Calculated properties

[GGA-PBE] akimotoite (MgSiO3) in R-3: computed E_gap = 5.89 eV; vs experiment: MgSiO3 (enstatite, Pbca): band gap 8.8 eV (300 K, normal-incidence specular reflectance)
[HSE06@PBE] Ge4SSe3 in Pm, -0.5% biaxial strain in the (001) plane: computed E_gap = 1.21 eV; vs experiment: GeS0.25Se0.75 (alloy, Pnma): band gap 1.27 eV (nanostructure, diffuse reflectance)
[DFT-LDA] CaLaAlO₄ in I4mm: computed E_gap = 2.97 eV
[GGA-PBE] Ca₂MgPdCd in Imm2, with the lattice vectors of Ca₂MgPdZn: computed E_gap = 0.00 eV
[SCAN] Cr₂HfZrN₄ in Cmmm, biaxially strained by -4.5% in the (001) plane: computed E_gap = 0.00 eV
[DFT-LDA] GaAlN2 in R-3m, at 6 GPa: computed E_gap = 2.52 eV
[HSE06@PBE] BaHfO₂F₂ in R3m: computed E_gap = 6.37 eV
[GGA-PBEsol] LaBiAl₂O₆ in R3: computed E_gap = 3.15 eV
[HSE06@PBE] Mg3ZnO4 in Pmm2, +1.5% biaxial strain in the (010) plane: computed E_gap = 3.53 eV
[GGA-PBEsol] Sc₂InAl₃N₆ in Amm2, +2% (001) biaxial strain, out-of-plane dimension fixed: computed E_gap = 0.76 eV
[DFT-LDA] Ag₃Cu₃Pb₂ in Pmm2, with the lattice vectors of Ag₃Cu₃Sn₂: computed E_gap = 0.00 eV
[HSE] TiSi₂O₆ in C222, pressure: 2 GPa: computed E_gap = 6.16 eV